L12 Pt3In, under biaxial strain of -1.5% in the (001) plane, other dimensions fixed | PBEsol | 300 K lattice-scattering resistivity in the basal plane: 16.98 μΩ cm | 300 K lattice-scattering resistivity along c: 18.06 μΩ cm | electron-phonon mass enhancement parameter λ: 0.364 | mean free path l_e of conduction electrons at 300 K: 6.480 nm
cubic Na2S, at 8 GPa | PET-MAD-S 1.6 (machine-learned potential) | V/N: 19 Å³ per atom [experimental value: Na2S (Fm-3m) at ambient pressure: volume 23.39 Å³/atom (diffraction)]
AlB3N4 (space group #215) | PBEsol | K_0: 314 GPa
Li-Zn compound Li7Zn (space group #187) | PET-OMAD-S (machine-learned potential) | shear sound speed (polycrystalline): 2.723 km s⁻¹ | θ_D from the mean sound velocity: 346.3 K
TiN (titanium nitride) | PBE | V/N: 10 Å³ per atom [experimental value: volume 9.51 Å³/atom (diffraction)]
fluorite CdF2 (space group Fm-3m), +2.4% biaxial strain in the (001) plane | MS2 | electron effective mass: 0.38 m_0 [experimental value: unstrained CdF2 (Fm-3m): electron mass 0.4 m_e]
ordered Ga0.5Al0.5P (space group #156) | PBEsol | second-order elastic constant C33: 180.6 GPa | second-order elastic constant C44: 38.59 GPa | Voigt-Reuss-Hill Poisson ratio ν_VRH: 0.265 | Vickers hardness (empirical model): 7.218 GPa | v_L (polycrystal): 6.783 km s⁻¹ | shear sound speed (polycrystalline): 3.838 km s⁻¹
delafossite AgInO2 | PBE | V/N: 16 Å³ per atom [experimental value: volume 14.63 Å³/atom (diffraction)]
ordered Sn0.5Ge0.5 (space group #216), under biaxial strain of +1.6% in the (001) plane, other dimensions fixed | r²SCAN | electronic DOS in a window of about ±0.2 eV centered on the Fermi energy: 0.022 states/eV per atom | energy difference ΔE with respect to the unstrained lattice: 5.078 meV atom⁻¹ | average in-plane stress (σ_xx + σ_yy)/2 (tensile > 0): 1.842 GPa
Ti-Rh-Co-Al compound TiRhCoAl (space group #99) | PET-OMat-S (machine-learned potential) (remark: without LO-TO splitting) | highest-frequency Γ mode without LO–TO splitting: 368 1/cm
MoVC2 (molybdenum vanadium carbide) (space group #164) | r²SCAN | calculated band-gap energy: 0.0 eV
RhPt3 (space group Pm-3m) | PBEsol | calculated density: 19.52 g/cm3 | average nearest-neighbour interatomic distance: 2.745 Å | lattice parameter a: 3.883 Å | average distance from Pt to its 12 nearest neighbors: 2.745 Å | average distance from Rh to its 12 nearest neighbors: 2.745 Å
Ba-Zn compound BaZn (space group #221) | PBEsol | K_0: 25 GPa
MoSi3C4 (space group P3m1) | LDA | electronic DOS in a window of about ±0.2 eV centered on the Fermi energy: 0.167 states/eV per atom
Ca-Pb compound CaPb3 (space group #221), using the LaPb3 cell parameters | PBE (remark: without LO-TO splitting) | highest-frequency Γ mode without LO–TO splitting: 141 1/cm
Ru-Ir-Ag-Mo compound RuIrAgMo (space group #156) | PET-MAD-S 1.6 (machine-learned potential) | second-order elastic constant C44: 43.95 GPa | Voigt-Reuss-Hill Poisson ratio ν_VRH: 0.336 | v_L (polycrystal): 4.746 km s⁻¹ | shear sound speed (polycrystalline): 2.361 km s⁻¹ | θ_D from the mean sound velocity: 320.0 K